Computed values

Rb₂NiAs₂O₇ in P2₁2₁2 was studied in PBE+U, where its largest single-site spin moment (m_max) equals 1.810 Bohr magnetons.

Within revTPSS, CsMgBi in P4/nmm is found to have a formation energy per atom of -0.5 eV per atom.

Within r²SCAN, B₂AlAsSb₂ in P3m1 is found to have a bulk modulus of 90 GPa.

Within HSE06@PBE, MgCd₅S₃Se₃ in P3m1 is found to have a theoretical direct band gap of 1.599 eV.

Within GW (G₀W₀@PBE), H₂S in P4₂nm is found to have a theoretical electronic band gap of 6.9 eV.

Ga₃P₂Sb in P3m1 (ε_biax = -2% in the (0001) plane) was studied in PBEsol, where its average volume per atom equals 22 Å³/atom.

Within PBE, Ga₄SbAs₃ in P4̄3m is found to have an average volume per atom of 25 Å³/atom.

HfWTi₃C₅ in R3m (ε_biax = -1% in the (0001) plane) was studied in PBE, where its electronic density of states near the Fermi level (within about 0.2 eV) equals 0.222 states/eV per atom, its ΔE vs. the undeformed cell equals 3.922 meV per atom and its half-trace of the in-plane stress tensor (compression negative) equals -5.868 GPa.

Ba₂BiTaO₆ in C2/m was studied in PBE, where its theoretical direct band gap equals 2.551 eV. In experiments on Ba2BiTaO6 (R-3), the band gap is 3.2 eV (film, 40 nm, optical absorption).

Within PBE, CsGeI₂Br in Pmmm (1 GPa) is found to have an average volume per atom of 39 Å³/atom.

Ga₃AlP₃Sb in P3m1 (ε_biax = -3% in the (101̄0) plane) was studied in PBEsol, where its average volume per atom equals 21 Å³/atom.

Within PBEsol, Zn4GeSiO8 in I-4 is found to have an average volume per atom of 12 Å³/atom.